orthorhombic Co₃B(112) surface [Cmcm]; r2SCAN meta-GGA; work function 4.91 eV
hexagonal Ga₃Ni₆VTa₂ [P6₃/mmc]; r2SCAN meta-GGA; mean atomic volume 13.0 A^3/atom
orthorhombic V₂O₃ [Pna2₁]; r2SCAN+U; calculated smallest direct band-gap energy E_g,dir 0.81 eV [lab value: V2O3 (C2/c): band gap 0.6 eV (at an unstated temperature)]
orthorhombic Ni₈CoSi₂ [Immm]; r2SCAN meta-GGA (remark: the magnetic order is undecided); maximum local magnetic moment 2.12 μB; magnetisation μ_0M 0.00 T; magnitude of the spin polarisation P at the Fermi energy 0.00 %; min(E_non-FM) − E_FM -2 meV per magnetic atom